1. C$_{3}$HfNbTa (No. 107): SCAN calculated VBM–CBM gap 0.00 eV
2. wurtzite AlN (No. 186): HSE06 calculated VBM–CBM gap 5.39 eV [experiment: band gap = 6.2 eV (2H, 300 K)]
3. ordered ZrSi$_{0.5}$Ge$_{0.5}$O$_{4}$ (No. 8): WC calculated VBM–CBM gap 3.42 eV
4. MoSTe (No. 160), +3.6% biaxial strain in the (0001) plane, other dimensions held: HSE06@PBE calculated VBM–CBM gap 0.67 eV
5. MgAgAs-type AuScSn, +3% uniaxial strain along [001]: HSE06 calculated VBM–CBM gap 0.21 eV
6. BaCa2PAs (P4mm), -0.8% biaxial strain in the (100) plane: r²SCAN calculated VBM–CBM gap 2.06 eV
7. C$_{5}$PbSi$_{4}$ (No. 156): HSE06@PBE calculated VBM–CBM gap 1.34 eV
8. ordered Ge$_{0.5}$Si$_{0.5}$O$_{2}$ (No. 65): r²SCAN0 calculated VBM–CBM gap 5.98 eV
9. Zr4TiN5 (R-3m): optB88-vdW calculated VBM–CBM gap 0.00 eV
10. Bi$_{3}$SbTe$_{6}$, two-dimensional structure, +2% biaxial strain in its plane: HSE06@PBE calculated VBM–CBM gap 1.11 eV
11. Ga$_{2}$InP$_{3}$ (No. 156), -1.2% biaxial strain in the (11-20) plane: GW (G0W0@LDA) calculated VBM–CBM gap 1.43 eV
12. ZnCO3 (R-3c), on the lattice of MnCO3: PBE+U calculated VBM–CBM gap 3.27 eV
13. NW (No. 186), +1.2% biaxial strain in the (10-10) plane: GGA-PBE calculated VBM–CBM gap 0.00 eV
14. HfSiC2 (R3m): HSE06@PBE calculated VBM–CBM gap 2.07 eV
15. CoSb$_{6}$Te$_{2}$ (No. 189), at 2 GPa: GGA-PBE calculated VBM–CBM gap 0.00 eV
16. Nb$_{2}$O$_{5}$ (No. 10): HSE06@PBE calculated VBM–CBM gap 3.56 eV [experiment: band gap = 3.1 eV (monoclinic, powder, diffuse reflectance spectroscopy)]